## sillimanite (Al2SiO5)
an optimally tuned hybrid results
computed bandgap: 9.09 eV
experiment: band gap = 9.1 eV (single crystal, XPS valence edge plus core-level electron energy loss onset)

## tetragonal Mn2B [I4/mcm], (112) surface
r2SCAN results
specific surface energy: 2.48 J/m²

## Co2MnMo [No. 63]
r2SCAN results
E_form: -0.04 eV per atom

## Ni2CoP [No. 81]
r²SCAN+rVV10 results
remark: the magnetic order is undecided
largest atomic magnetic moment: 1.72 Bohr magnetons
magnetisation μ0M: 0.22 T
Fermi-level spin polarization magnitude: 10 %
min(E_non-FM) − EFM: -2 meV per magnetic atom

## Be17Mo2 [No. 194]
r2SCAN results
ρ: 3.54 g/cm³
energy relative to competing phases: 10 meV/atom
energy of cohesion: 4.14 eV per atom
electronic density of states at the Fermi level N(EF): 0.22 per eV per atom

## In2BaSe4 [No. 97]
r2SCAN results
E_form: -1.24 eV per atom

## Pd3FeGe4 [No. 6], double counting: fixed, bands: r2scan, kelvin: 600
r²SCAN+DMFT at 600 K with a fixed double counting, paramagnetic results
DMFT spectral gap in the paramagnetic state: 0.0 eV
largest long-lived local moment along one axis in paramagnetic DMFT: 0.75 Bohr magnetons
largest single-axis instantaneous local moment from dynamical mean-field theory: 1.84 Bohr magnetons

## Ge3Si [No. 156]
r2SCAN results
volume: 22.0 Å³/atom

## SnSiF [No. 12]
r²SCAN+rVV10 results
net magnetic moment μ: 0.00 μ_B/atom

## (100)-oriented RhPd3Se4 surface [No. 10]
r2SCAN results
electron work function: 5.11 eV

## ZnCu2SiTe4 [No. 31]
r²SCAN+rVV10 results
E_form: -0.20 eV per atom

## CoMn2Si [No. 129]
r2SCAN results
largest atomic magnetic moment: 3.27 Bohr magnetons
magnetisation μ0M: 0.30 T
Fermi-level spin polarization magnitude: 37 %
min(E_non-FM) − EFM: -112 meV per magnetic atom

## AgSnBr3 [Cm]
r²SCAN+rVV10 results
net magnetic moment μ: 0.00 μ_B/atom

## Zr2Cu2O5 [No. 4], spin polarization neglected
r2SCAN results
volume: 11.9 Å³/atom

## zinc-blende MnSe [F-43m]
r2SCAN results
net magnetic moment μ: 0.00 μ_B/atom

## FeMoC [No. 43]
r2SCAN results
modulus of rigidity (G): 104 GPa
tensile modulus: 271 GPa

## Ga3RhP2 [No. 8]
r²SCAN+rVV10 results
volume: 18.0 Å³/atom

## Sr3Tm2Si5 [P21/m]
r2SCAN results
remark: 4f moments left out; the magnetic order is undecided
net magnetic moment μ: 0.02 μ_B/atom

## inverse Heusler AlFeV2
r2SCAN results
E_form: -0.23 eV per atom

## SiCO4 [I-4m2]
r²SCAN+rVV10 results
computed lowest direct bandgap: 5.24 eV

## YSe2 [P21/c], no spin
r²SCAN+rVV10 results
E_form: -1.84 eV per atom

## MnSbO(BO3) [Pnma]
r²SCAN+U results
largest atomic magnetic moment: 4.19 Bohr magnetons
magnetisation μ0M: 0.00 T
min(E_non-FM) − EFM: -31 meV per magnetic atom

## GaMnB [No. 63]
r2SCAN results
net magnetic moment μ: 0.00 μ_B/atom

## Zn7Fe22O40 [Cm]
r²SCAN+U results
volume: 10.8 Å³/atom

## CuFeMn2N [No. 123]
r2SCAN results
modulus of rigidity (G): 62 GPa
tensile modulus: 163 GPa

## CrBiBPTe6 [No. 148]
r²SCAN+rVV10 results
volume: 29.4 Å³/atom

## RuCoBaO5 [No. 131]
r2SCAN results
volume: 15.1 Å³/atom

## 3R-niobium diselenide [No. 160]
constrained RPA (on r²SCAN's bands without spin) results
on-site exchange interaction J of the frontier d bands in the constrained random-phase approximation: 0.19 eV
ratio of the intersite electron-transfer energy cost to the hopping-induced orbital broadening: 0.29
U/W (cRPA, frontier d bands): 0.29
on-site Coulomb repulsion U in the frontier d bands from constrained RPA: 1.5 eV

## (01-12)-oriented AlGaPt surface [No. 166]
r2SCAN results
specific surface energy: 1.13 J/m²

## Fe3VSeS3 [Cc]
r²SCAN+D4 results
ρ: 5.29 g/cm³
energy relative to competing phases: 75 meV/atom

## AuAl2TiS5 [C2/m]
r²SCAN+rVV10 results
ρ: 4.21 g/cm³
energy relative to competing phases: 248 meV/atom
energy of cohesion: 4.47 eV per atom
electronic density of states at the Fermi level N(EF): 0.11 per eV per atom

## Cu2PtTi [No. 11]
r2SCAN results
E_form: -0.49 eV per atom